Calculated properties

| compound | space group | system | theory | computed minimum direct energy gap [eV] | lab value |
|---|---|---|---|---|---|
| Al2CO | #122 | - | HSE06 | 3.261 | - |
| CaC2-type SrC2 | - | +2.4% biaxial strain in the (110) plane | PBEsol0 | 4.411 | - |
| SrCa5P3At3 | Cm | at 6 GPa | LDA (VWN) | 1.550 | - |
| Tl2Ga2S3Te | P3m1 | at 1.5 GPa | evGW0@r2SCAN | 0.699 | - |
| MgGeP2 | #115 | - | HISS+SOC | 1.388 | MgGeP2 (sphalerite, F-43m): band gap 2.0 eV |
| hexagonal ZnTe | #186 | -1.2% biaxial strain in the (10-10) plane | HSE06 | 2.340 | ZnTe (P63mc): band gap 2.3 eV (nanostructure, micro-photoluminescence of single nanowires at room temperature) |
| InTlAg2I4 | #10 | on the lattice of Na2TlInI4 | r2SCAN50 | 4.796 | - |
| CrSrO4 | #141 | on the lattice of CaCrO4 | B3LYP | 3.990 | - |
| Al3GaP3Sb | #8 | at 4 GPa | r2SCAN | 0.753 | - |
| Tl2HSBr | #11 | - | LDA | 1.645 | - |
| PbSrSO6 | #149 | on the lattice of CaPbSO6 | HISS+SOC | 4.624 | - |
| Ga2Te2BrI | #8 | on the lattice of Al2Te2BrI | r2SCAN | 1.316 | - |